Computed values

Within DFT (PBEsol), Ta2Nb in C2/m is found to have a unit cell dimension a of 4.644 Å, a b lattice parameter of 4.627 Å, a c lattice constant of 5.440 Å, a calculated density of 14.29 g cm⁻³, an avg. NN distance rNN of 2.828 Å and an average distance between Nb and its 8 nearest neighbours of 2.832 Å.

Within DFT (r2SCAN), LuMoO4Cl in P-1 (-1% biaxial strain in the (001) plane) is found to have a unit cell dimension a of 5.825 Å, a b lattice parameter of 6.401 Å, a c lattice constant of 6.886 Å, a calculated density of 5.318 g cm⁻³, an avg. NN distance rNN of 1.955 Å and a shortest Cl–neighbor distance in the first coordination shell of 2.671 Å. Measurements on LuMoO4Cl (P-1) find a = 5.914, c = 6.814 Å (on the paper's own axes).

ZrTeSe4 in C2/m was studied in r2SCAN+D3(BJ), where its unit cell dimension a equals 13.97 Å, its b lattice parameter equals 3.852 Å, its c lattice constant equals 6.817 Å, its calculated density equals 5.521 g cm⁻³, its avg. NN distance rNN equals 2.719 Å and its lattice parameter β (conventional cell) equals 118.7 deg.

Within DFT (r2SCAN), Cs2TiBr5I in I4mm (+0.5% biaxial strain in the (110) plane) is found to have a unit cell dimension a of 7.813 Å, a c lattice constant of 10.95 Å, a calculated density of 4.174 g cm⁻³, an avg. NN distance rNN of 2.853 Å, a shortest Cs–neighbor distance in the first coordination shell of 3.886 Å and a maximum first-shell Cs–neighbour separation r_max of 3.910 Å.

Within DFT (r2SCAN), Zn5Cu4 in I4/mmm is found to have a unit cell dimension a of 8.130 Å, a c lattice constant of 3.437 Å, a calculated density of 8.493 g cm⁻³, an avg. NN distance rNN of 2.552 Å, a shortest Cu–neighbor distance in the first coordination shell of 2.549 Å and a maximum first-shell Cu–neighbour separation r_max of 2.717 Å.

Within DFT (r2SCAN), Tl2MnSnS4 in I-42m is found to have a unit cell dimension a of 7.892 Å, a c lattice constant of 6.546 Å, a calculated density of 5.790 g cm⁻³ and an avg. NN distance rNN of 2.638 Å.

Within DFT (PBEsol), B4P2AsSb in R3m is found to have a unit cell dimension a of 3.372 Å, a c lattice constant of 33.14 Å, a calculated density of 4.607 g cm⁻³, an avg. NN distance rNN of 2.009 Å, a shortest Sb–neighbor distance in the first coordination shell of 2.144 Å and a maximum first-shell Sb–neighbour separation r_max of 2.263 Å.

Within DFT (r2SCAN), hexagonal hafnium diboride (-3% uniaxial strain along [11-20]) is found to have a unit cell dimension a of 3.116 Å, a c lattice constant of 3.508 Å, a calculated density of 11.45 g cm⁻³, an avg. NN distance rNN of 2.011 Å, a shortest B–neighbor distance in the first coordination shell of 1.770 Å and a maximum first-shell B–neighbour separation r_max of 1.815 Å. When unstrained HfB2 (ZrB2 type, hexagonal, P6/mmm) is measured, a = 3.141, c = 3.47 Å (X-ray diffraction). When unstrained HfB2 (hexagonal, P6/mmm) is measured, the density is 11.2 g/cm³ (theoretical density).

Within DFT (r2SCAN), Sc4C2SbP in P-6m2 is found to have a unit cell dimension a of 3.419 Å, a c lattice constant of 13.40 Å, a calculated density of 4.367 g cm⁻³ and an avg. NN distance rNN of 2.456 Å.

Within DFT (r2SCAN), Ti8Fe2ZnCd in I4/mmm is found to have a unit cell dimension a of 4.179 Å, a c lattice constant of 21.45 Å, a calculated density of 5.960 g cm⁻³, an avg. NN distance rNN of 2.698 Å, a shortest Fe–neighbor distance in the first coordination shell of 2.553 Å and a maximum first-shell Fe–neighbour separation r_max of 2.555 Å.

MgCd3S4 in P3m1 (+1.5% uniaxial strain along [0001]) was studied in DFT (r2SCAN), where its unit cell dimension a equals 4.109 Å, its c lattice constant equals 13.60 Å, its calculated density equals 4.091 g cm⁻³, its avg. NN distance rNN equals 2.514 Å, its shortest Mg–neighbor distance in the first coordination shell equals 2.465 Å and its maximum first-shell Mg–neighbour separation r_max equals 2.487 Å.

SrBi2O6 in P-31m (at 3 GPa) was studied in DFT (r2SCAN), where its unit cell dimension a equals 5.544 Å, its c lattice constant equals 5.219 Å, its calculated density equals 7.191 g cm⁻³, its avg. NN distance rNN equals 2.148 Å, its shortest O–neighbor distance in the first coordination shell equals 2.102 Å and its maximum first-shell O–neighbour separation r_max equals 2.102 Å. As measured, SrBi2O6 (P-31m) at ambient pressure has a = 5.541, c = 5.34 Å (diffraction).

Within DFT (r2SCAN), Zr4VCr3Ge4 in C2/m (remark: doubtful) is found to have a unit cell dimension a of 5.364 Å, a b lattice parameter of 14.42 Å, a c lattice constant of 5.362 Å and a lattice parameter β (conventional cell) of 90.79 deg.

Within DFT (r2SCAN), FrCs3Br4 in Cmmm is found to have a unit cell dimension a of 10.40 Å, a b lattice parameter of 14.71 Å, a c lattice constant of 5.201 Å, a calculated density of 3.927 g cm⁻³ and an avg. NN distance rNN of 3.663 Å.

Au5Ag in P-62m was studied in DFT (r2SCAN), where its unit cell dimension a equals 5.001 Å, its c lattice constant equals 4.852 Å, its calculated density equals 17.26 g cm⁻³ and its avg. NN distance rNN equals 2.887 Å.

Al4AsSbBi2 in P2/m (at 0.5 GPa) was studied in DFT (PBEsol), where its unit cell dimension a equals 6.790 Å, its b lattice parameter equals 3.886 Å, its c lattice constant equals 7.266 Å, its calculated density equals 6.572 g cm⁻³, its avg. NN distance rNN equals 2.749 Å and its shortest Al–neighbor distance in the first coordination shell equals 2.654 Å.

BaMgCu2P2 in P-3m1 (+1% biaxial strain in the (11-20) plane) was studied in DFT (r2SCAN), where its unit cell dimension a equals 4.091 Å, its c lattice constant equals 7.929 Å, its calculated density equals 5.107 g cm⁻³, its avg. NN distance rNN equals 2.576 Å, its shortest Cu–neighbor distance in the first coordination shell equals 2.360 Å and its maximum first-shell Cu–neighbour separation r_max equals 2.378 Å.

Ca4Bi6O13 in Amm2 (at 20 GPa) was studied in hybrid DFT (HSE06), where its unit cell dimension a equals 6.947 Å, its b lattice parameter equals 16.08 Å, its c lattice constant equals 5.580 Å, its calculated density equals 8.645 g cm⁻³, its avg. NN distance rNN equals 2.095 Å and its shortest O–neighbor distance in the first coordination shell equals 1.985 Å. In experiments on Ca4Bi6O13 (Amm2), a = 7.206 Å (X-ray diffraction, on the paper's own axes).

Pd2B in Pnnm (-1% uniaxial strain along [001]) was studied in DFT (r2SCAN), where its unit cell dimension a equals 4.725 Å, its b lattice parameter equals 5.156 Å, its c lattice constant equals 3.115 Å, its calculated density equals 9.789 g cm⁻³, its avg. NN distance rNN equals 2.104 Å and its shortest Pd–neighbor distance in the first coordination shell equals 2.104 Å. As measured, Pd2B (Pnnm) has a = 4.692, b = 5.127, c = 3.11 Å (diffraction, on the paper's own axes). As measured, unstrained Pd2B (orthorhombic, Pnnm) has a density of 9.93 g/cm³ (theoretical density from lattice).

Within DFT (r2SCAN), BaPdCuGa in R3m (+1.5% biaxial strain in the (0001) plane) is found to have a unit cell dimension a of 4.455 Å, a c lattice constant of 16.68 Å, a calculated density of 6.553 g cm⁻³, an avg. NN distance rNN of 2.717 Å, a shortest Pd–neighbor distance in the first coordination shell of 2.586 Å and a maximum first-shell Pd–neighbour separation r_max of 2.662 Å.

antiperovskite Ca3SnO (-0.75% biaxial strain in the (111) plane) was studied in hybrid DFT (HSE06), where its unit cell dimension a equals 4.807 Å, its calculated density equals 3.810 g cm⁻³, its avg. NN distance rNN equals 2.601 Å, its shortest Sn–neighbor distance in the first coordination shell equals 3.388 Å, its maximum first-shell Sn–neighbour separation r_max equals 3.411 Å and its strain along the (111) plane normal equals 0.246 %. Measurements on unstrained Ca3SnO (cubic antiperovskite, Pm-3m) find a = 4.83 Å.

K2AgSb in Cmcm (-1.5% uniaxial strain along [100]) was studied in DFT (r2SCAN), where its unit cell dimension a equals 10.33 Å, its b lattice parameter equals 8.358 Å, its c lattice constant equals 6.277 Å, its calculated density equals 3.773 g cm⁻³, its avg. NN distance rNN equals 3.118 Å and its shortest Sb–neighbor distance in the first coordination shell equals 2.704 Å.

Within DFT (r2SCAN), InAlAsSb in Pmm2 (-1.2% biaxial strain in the (100) plane) is found to have a unit cell dimension a of 4.339 Å, a b lattice parameter of 4.300 Å, a c lattice constant of 6.062 Å, a calculated density of 4.970 g cm⁻³, an avg. NN distance rNN of 2.577 Å and a shortest As–neighbor distance in the first coordination shell of 2.515 Å.

Within DFT (r2SCAN), CuCd2InSe4 in Cm (+1% biaxial strain in the (010) plane) is found to have a unit cell dimension a of 15.83 Å, a b lattice parameter of 4.179 Å, a c lattice constant of 7.365 Å, a calculated density of 5.538 g cm⁻³, an avg. NN distance rNN of 2.539 Å and a shortest Cd–neighbor distance in the first coordination shell of 2.603 Å.

RbHI2 in I4/mcm was studied in DFT (r2SCAN), where its unit cell dimension a equals 8.196 Å, its c lattice constant equals 9.101 Å, its calculated density equals 3.697 g cm⁻³, its avg. NN distance rNN equals 2.389 Å and its average distance between Rb and its 8 nearest neighbours equals 3.813 Å.

ScAgCd2 in Fm-3m (-0.8% biaxial strain in the (111) plane) was studied in DFT (r2SCAN), where its unit cell dimension a equals 6.775 Å, its calculated density equals 8.066 g cm⁻³, its avg. NN distance rNN equals 2.924 Å, its shortest Cd–neighbor distance in the first coordination shell equals 2.923 Å, its maximum first-shell Cd–neighbour separation r_max equals 2.967 Å and its strain along the (111) plane normal equals 0.466 %.

Cs2OsO2F4 in C2/m (-1.2% uniaxial strain along [001]) was studied in DFT (r2SCAN), where its unit cell dimension a equals 10.71 Å, its b lattice parameter equals 6.383 Å, its c lattice constant equals 4.927 Å, its calculated density equals 5.564 g cm⁻³, its avg. NN distance rNN equals 2.154 Å and its shortest O–neighbor distance in the first coordination shell equals 1.737 Å.

CsTlIn2I4 in P2/m (-0.5% uniaxial strain along [010]) was studied in DFT (r2SCAN), where its unit cell dimension a equals 8.843 Å, its b lattice parameter equals 5.063 Å, its c lattice constant equals 8.858 Å, its calculated density equals 4.762 g cm⁻³, its avg. NN distance rNN equals 3.538 Å and its shortest In–neighbor distance in the first coordination shell equals 3.468 Å.

Within DFT (r2SCAN), In2AlGaB2P6 in P1 is found to have a unit cell dimension a of 6.484 Å, a b lattice parameter of 6.487 Å, a c lattice constant of 6.549 Å, a calculated density of 3.969 g cm⁻³ and an avg. NN distance rNN of 2.152 Å.

Within DFT (r2SCAN), Cd2Zn2SSe3 in R3m is found to have a unit cell dimension a of 4.102 Å, a c lattice constant of 40.91 Å, a calculated density of 5.220 g cm⁻³ and an avg. NN distance rNN of 2.498 Å.

Within DFT (r2SCAN), MgZnSnO4 in Imma is found to have a unit cell dimension a of 6.007 Å, a b lattice parameter of 6.220 Å, a c lattice constant of 8.586 Å, a calculated density of 5.639 g cm⁻³, an avg. NN distance rNN of 2.015 Å and an average distance between Sn and its 6 nearest neighbours of 2.074 Å.

Within DFT (r2SCAN), In2Al2P3As in R3m (-1% uniaxial strain along [0001]) is found to have a unit cell dimension a of 4.060 Å, a c lattice constant of 39.50 Å, a calculated density of 3.987 g cm⁻³, an avg. NN distance rNN of 2.436 Å, a shortest In–neighbor distance in the first coordination shell of 2.515 Å and a maximum first-shell In–neighbour separation r_max of 2.559 Å.